{"formula": "CdAg2SiSe3Te", "sg": "#8", "xc": "r²SCAN0", "calculated E_gap [eV]": 2.06}
{"formula": "CaRbCl3", "sg": "#127", "xc": "BEEF-vdW", "calculated E_gap [eV]": 5.43}
{"formula": "Nb2Sn3Se10", "sg": "C2/m", "xc": "r²SCAN", "remark": "doubtful: the gap is so narrow that the bands may be crossed or inverted", "calculated E_gap [eV]": 0.06}
{"formula": "Pt2ZrSe6", "sg": "#12", "case": "under biaxial strain of -2.4% in the (001) plane", "xc": "GW (G0W0 from HSE06)", "calculated E_gap [eV]": 1.23}
{"formula": "AlIn6PSb6", "sg": "#44", "xc": "optPBE-vdW", "calculated E_gap [eV]": 0.00}
{"formula": "Sn3Mg4", "sg": "#71", "case": "at a pressure of 1.5 GPa", "xc": "HISS", "calculated E_gap [eV]": 0.00}
{"formula": "Fe5ZrSc4", "sg": "#123", "case": "at a pressure of 4 GPa", "xc": "PBEsol", "calculated E_gap [eV]": 0.00}
{"formula": "Al2Fe3Mn", "sg": "#65", "case": "at a pressure of 2 GPa", "xc": "PBEsol", "calculated E_gap [eV]": 0.00}
{"formula": "C5H5NTe3", "sg": "#2", "case": "under biaxial strain of +1.2% in the (001) plane", "xc": "HSE06+D3(BJ)", "calculated E_gap [eV]": 0.82}
{"formula": "AuNa2Rb2Br2Cl", "sg": "#10", "xc": "rSCAN", "calculated E_gap [eV]": 2.74}
{"formula": "Cu5AgNi", "sg": "#160", "case": "under biaxial strain of -1% in the (0001) plane", "xc": "HSE06", "calculated E_gap [eV]": 0.00}
{"formula": "WLiNa2O3H3", "sg": "#146", "xc": "HSE06", "calculated E_gap [eV]": 4.71}
{"formula": "CaBa2Se3", "sg": "#164", "xc": "OFR2", "calculated E_gap [eV]": 1.99}
{"formula": "CdAl4P4Te", "sg": "R3m", "xc": "PBEsol", "remark": "doubtful: the gap is so narrow that the bands may be crossed or inverted", "calculated E_gap [eV]": 0.11}
{"formula": "C19H15NO6S4", "sg": "#2", "xc": "DSH", "calculated E_gap [eV]": 2.73}
{"formula": "Sn3In3Cu4", "sg": "#156", "xc": "BEEF-vdW", "calculated E_gap [eV]": 0.00}
{"formula": "simple cubic BiBaO3", "case": "at a pressure of 16 GPa", "xc": "HSE06", "calculated E_gap [eV]": 0.00}
{"formula": "laitakarite (Bi4Se3)", "sg": "R-3m", "case": "+2% biaxial strain in the (10-10) plane, other dimensions held", "xc": "r²SCAN+D3(BJ)-ATM", "calculated E_gap [eV]": 0.00}
{"formula": "chalcopyrite MgSiAs2", "xc": "SCAN", "calculated E_gap [eV]": 1.49, "measured": "band gap = 1.83 eV"}
{"formula": "Zr4Ba4O11", "sg": "#38", "xc": "revTPSS", "calculated E_gap [eV]": 0.00}
{"formula": "Pb2HfZrO6", "sg": "P4/mmm", "case": "on the lattice of Pb2HfTiO6", "xc": "HSE06", "calculated E_gap [eV]": 3.44}
{"formula": "Hg4AuAgZr2", "sg": "#38", "xc": "AM05", "calculated E_gap [eV]": 0.00}
{"formula": "2H-CuYO2", "sg": "#194", "case": "under biaxial strain of +2.4% in the (10-10) plane", "xc": "evGW0@r²SCAN", "calculated E_gap [eV]": 3.87, "measured": "unstrained CuYO2 (phase not stated): optical gap = 3.5 eV"}
{"formula": "C9H9NO2", "sg": "#2", "case": "under biaxial strain of -1.2% in the (001) plane", "xc": "DD-RSH-CAM", "calculated E_gap [eV]": 5.62}